MoS2, doped with 10^19.2 cm⁻³ P and 10^16.6 cm⁻³ O, grown at 1100 °C with anion share 0.55 and 10^−4 bar of hydrogen, annealed at 600 °C
functional: HSE06 defect energies with mass action
remark: hydrogen from H2 or its compound with the anion, whichever gives it the lower chemical potential; an upper limit
log10 of the compensating charge per cm³: 12

cubic lithium hydride LiH (No. 225)
functional: r2SCAN
energy of formation: -0.5 eV per atom
experiment: formation enthalpy = -91 kJ/mol (300 K, NIST-JANAF thermochemical tables)

4H-SiC grown at T = 1625 °C with anion share 0.9 and doped with Al to 10^18.4 cm^-3
functional: our DFT code (r²SCAN)
remark: an upper limit
log10 of the compensating charge per cm³: 12

orthorhombic iron aluminum silicide Fe₅AlSi₄ (No. 19)
functional: r2SCAN
net moment: 0.6 μB per atom

Cd-doped (10^15 cm⁻³) InSe alloyed with 20% GaSe and grown at 650 °C with an anion share of 0.6
functional: VASP (PBEsol with hybrid band edges)
remark: an upper limit
log10 of the holes per cm³: 0.0000

Sn impurity in strained Si(001) under Br (ε = +1.3%, Δμ_Br = −0.55 eV)
functional: our DFT code (LDA)
surface energy: 0.794 J/m²
mean surface stress: 0.298 N/m
distance to a phase boundary: 0.58 eV
segregation energy: -0.164 eV

cubic AcIr intermetallic (No. 221)
functional: PBE
density: 13.59 g/cm³
energy above competing phases: 173 meV/atom
cohesive energy: 5.91 eV/atom
states at Fermi level: 0.50 per eV per atom

rhombohedral hafnium chloride HfCl (No. 166)
functional: r²SCAN+rVV10
barrier to sliding: 1.01 meV/Å²